DFT results

Within DFT (PBEsol), KYCdN2 [P-4m2, no. 115] is found to have a compression modulus of 44 GPa.

Within DFT (PBEsol), the neutral Al_In defect in ordered In0.25Al0.75Sb [Amm2, no. 38] (32-atom supercell, referenced to the pure elements) is found to have a defect formation enthalpy ΔHf of -0.15 eV.

In experiments on unstrained GaN (wurtzite, P63mc), a = 3.189, c = 5.186 Å (quoted experimental value). GaN [P63mc] (under +3.6% of biaxial strain in the (0001) plane) was studied in DFT (PBE), where its a-axis length equals 3.335 Å and its unit-cell parameter c equals 5.156 Å.

Experiment gives Cr (bcc, Im-3m) a work function of 4.58 eV (photoelectric). The (110) surface of α-Cr (10.0 Å thick film) was studied in DFT (PBEsol) (remark: doubtful), where its E_vac − EF equals 4.92 eV.

Within DFT (PBEsol), the (11-20) surface of MgIn2TiN4 [P-6m2, no. 187] (5.3 Å thick film) is found to have an ionization potential of 4.51 eV.

Within DFT (PBE), the neutral Li_i defect in low quartz (SiO2) (O-rich case, periodic cell with 27 atoms) (remark: doubtful: it includes the strain energy of another functional's geometry) is found to have a defect formation enthalpy ΔHf of 1.55 eV.

Within r2SCAN+D3(BJ), a freestanding sheet of ordered MoS1.5Se0.5 [C2/m, no. 12] (3-layer) is found to have an average nearest-neighbour interatomic distance of 2.420 Å, a vertical distance between the top and bottom atoms of 15.88 Å and a mean spacing of neighbouring layers of 6.306 Å.

Within DFT-LDA, YB6 [Pm-3m, no. 221] is found to have a D(E) averaged from about 0.4 eV below to about 0.4 eV above EF of 0.121 states/eV per atom.

In the lab, Ca (Fm-3m) shows a volume of 43.63 Å³/atom (299 K, diffraction). Within DFT (PBE), fcc Ca [Fm-3m] is found to have a volume of 42.2 Å^3/atom.

The neutral V_Sb defect (site 2 of 4) in GaAl5P2Sb4 [Cm, no. 8] (supercell of 36 atoms) was studied in DFT (PBEsol), where its calculated energy of the lowest unoccupied state relative to the highest occupied state equals 0.000 eV.

The (110) surface of LiAgTe [F-43m, no. 216] (11.5 Å thick film) was studied in DFT (PBE), where its electron affinity (EA) equals 3.14 eV.

The Mg_Al defect in spinel CdAl2S4 (25% Mg-doped) was studied in DFT (PBEsol), where its a-axis length equals 10.33 Å, its average distance from the dopant site to its 6 nearest neighbors equals 2.539 Å and its relative variation of the volume per atom equals 2.264 %.

A slab cut parallel to the (100) plane of Ni2Ag3 (approximately 8 Å thick) was studied in DFT (PBE), where its largest local magnetic moment (spin contribution) equals 0.308 μB.

The (001) surface of NaPF6 [Fm-3m] (3.9 Å film) was studied in PBE0@PBE, where its calculated band gap equals 10.15 eV.

The (10-10) surface of NiFe [R-3m, no. 166] (3.6 Å thick film) was studied in DFT-LDA (remark: doubtful: it includes the strain energy of another functional's geometry), where its surface energy equals 3.13 J m-2.

The (111) surface of Ba [Fm-3m, no. 225] (14.3 Å thick film) was studied in r2SCAN meta-GGA, where its average nearest-neighbour interatomic distance equals 4.467 Å, its slab thickness between the outermost nuclei equals 10.94 Å and its minimum interatomic distance equals 4.467 Å.

The neutral V_N defect (next to 3 Nb and 2 Ta) in ordered Ta0.5Nb0.5N [P31m, no. 157] (36-atom supercell, referenced to the pure elements) was studied in SevenNet-0 (machine-learned potential), where its defect formation enthalpy ΔHf equals 2.06 eV.

Within DFT (PBE), the neutral V_Cd defect (site 6 of 6) in Cd6SSe4Te [P3m1, no. 156] (supercell of 36 atoms) is found to have a mean outward NN displacement Δr around the defect of -0.082 Å and a largest displacement of a host atom of 0.138 Å.

A neutral Ti vacancy in TiW [Pm-3m] (32-atom cell, W-rich) was studied in r2SCAN meta-GGA, where its defect formation enthalpy ΔHf equals 1.92 eV.

The Ni_Cr defect in TiCrN2 [P4/mmm, no. 123] (substituted fraction x = 1/8) was studied in PET-OMat-S (machine-learned potential), where its energy of substitution equals 1.52 eV.

Within HSE06 hybrid DFT, a sheet of ZrSnS2Se2 [Pm] (1 layer) (remark: doubtful) is found to have an ionization potential of 6.50 eV.

Within PBE0, NaBiZr2O6 [C2/m] is found to have a calculated band gap of 5.08 eV.

The (111) surface of Co3Fe [Pm-3m, no. 221] (8.0 Å thick film) was studied in LDA (VWN), where its D(E) averaged from about 0.2 eV below to about 0.2 eV above EF equals 1.113 states/eV per atom, its electron spin polarization in an energy window around EF equals -52.74 % and its largest local magnetic moment (spin contribution) equals 2.665 μB.

The Ge_B defect (site 3 of 5) in GaB5P3As3 [P3m1, no. 156] (substituted fraction x = 1/15) was studied in DFT (PBEsol), where its D(E) averaged from about 0.4 eV below to about 0.4 eV above EF equals 0.159 states/eV per atom.

Within DFT (PBE), the (110) surface of thortveitite (Sc2Si2O7) [C2/m, no. 12] (10.2 Å thick film) is found to have an electron affinity (EA) of 2.97 eV.

In3Ga2Al3P7N [Cm, no. 8] was studied in HSEsol, where its calculated band gap equals 0.62 eV.

Within BLYP, the neutral V_Ba defect in cubic double perovskite Ba2MgWO6 (supercell of 30 atoms) is found to have a total magnetization of the cell of 2 μB and a largest local magnetic moment (spin contribution) of 0.227 μB.

Within DFT (PBEsol), a freestanding sheet of BiSc3Se2Te4 (remark: doubtful) is found to have an ionization potential of 5.79 eV.

Within AM05, the (010) surface of Pb2SnSe2Te [Imm2] (12.4 Å film) is found to have a calculated band gap of 0.76 eV.

Within MACE-MPA-0 (machine-learned potential), the Ta_Nb defect in Cu3NbSe4 [P-42m, no. 111] (ε_biaxial = -3%, strain plane (001) in the ordered-cell basis, doping level 1/4) is found to have an energy of substitution of 0.02 eV.

Within DFT (PBE), ordered Ga0.2Al0.8P [I-4, no. 82] is found to have a hole effective mass (harmonic mean over directions) of 0.326 mₑ.

The (110) surface of α′-CoFe (6.0 Å thick film) was studied in DFT (PBE), where its surface energy equals 2.35 J m-2.